| Formula | Symmetry | Theory | Voigt–Reuss–Hill shear modulus [GPa] | Polycrystalline Young's modulus (Hill) [GPa] | Second-order elastic constant C11 [GPa] | Second-order elastic constant C12 [GPa] | Second-order elastic constant C44 [GPa] | Polycrystalline Poisson's ratio ν (Hill average) | experiment |
|---|---|---|---|---|---|---|---|---|---|
| α-tin | Fd-3m | PET-OMAD-S (machine-learned potential) | 18.45 | 48.27 | 57.80 | 33.85 | 24.66 | 0.308 | C11 = 69 GPa (cubic, single crystal), C12 = 29.3 GPa (inelastic neutron scattering), C44 = 32 GPa (inelastic neutron scattering data); Sn (I41/amd): Young's modulus = 50 GPa (293 K, annealed), Poisson's ratio = 0.33 (293 K, annealed); Sn (β, I41/amd): shear modulus = 18 GPa |
| CoHf2 | Fm-3m | SevenNet-0 (machine-learned potential) | 10.54 | 30.80 | 197.6 | 99.94 | 0.69 | 0.461 | - |